Simulation summary

At the DFT-LDA level, In (Fm-3m) shows an average volume per atom of 24.8 Å³/atom. When In (I4/mmm) is measured, the volume is 26.14 Å³/atom (diffraction). At the r2SCAN meta-GGA level, Mn2Sr2O5 (Pbam, orthorhombic) (-1.5% (010) biaxial strain) (remark: not the ground state) shows an average volume per atom of 12.5 Å³/atom. Experiment gives unstrained Mn2Sr2O5 (Pbam) a volume of 12.58 Å³/atom (diffraction). According to PET-OMat-S (machine-learned potential), Sn2CTe6 (C222) (at 3 GPa) has an average volume per atom of 39.3 Å³/atom. At the GFN1-xTB (tight binding) level, ordered Sn0.5Ge0.5 (P6_3mc, hexagonal) (-2.4% [0001] uniaxial strain) shows an average volume per atom of 28.0 Å³/atom.